TaNb2CN2 (space group Imm2) was studied in PET-MAD-S 1.6 (machine-learned potential), where its atomic volume equals 11.0 A^3/atom.

Si4GeC3 (space group No. 215) was studied in PET-MAD-S 1.6 (machine-learned potential), where its atomic volume equals 12.5 A^3/atom.

Na3S2O (space group No. 143) was studied in r2SCAN, where its atomic volume equals 19.1 A^3/atom.

WGeSn (space group No. 12) was studied in PET-OMAD-S (machine-learned potential), where its atomic volume equals 17.1 A^3/atom.

Within PET-MAD-S 1.6 (machine-learned potential), Sc3GaAlN5 (space group No. 8) is found to have an atomic volume of 10.4 A^3/atom.

Measurements on Cs2LiGaF6 (P-3m1) find a volume of 17.20 Å³/atom (diffraction). Cs2LiGaF6 (space group P-3m1) was studied in PBE, where its atomic volume equals 18.4 A^3/atom.

Experiment gives Pd (Fm-3m) a volume of 14.71 Å³/atom (diffraction). Within r2SCAN, palladium (Pd) (space group No. 225) is found to have an atomic volume of 14.9 A^3/atom.

PdGa2Al2Ge (space group No. 160) was studied in PET-OMat-S (machine-learned potential), where its atomic volume equals 18.9 A^3/atom.

Within rigid-ion Morse (force field), GeSi3O8 (space group No. 5) is found to have an atomic volume of 14.5 A^3/atom.

Li4Ta3NbO12 (space group No. 146) was studied in r2SCAN, where its atomic volume equals 10.5 A^3/atom.

Within PBEsol, aluminium niobate (AlNbO4) (space group No. 36) is found to have an atomic volume of 11.9 A^3/atom.

GaNbSi2 (space group No. 4) was studied in MACE-MPA-0 (machine-learned potential), where its atomic volume equals 15.1 A^3/atom.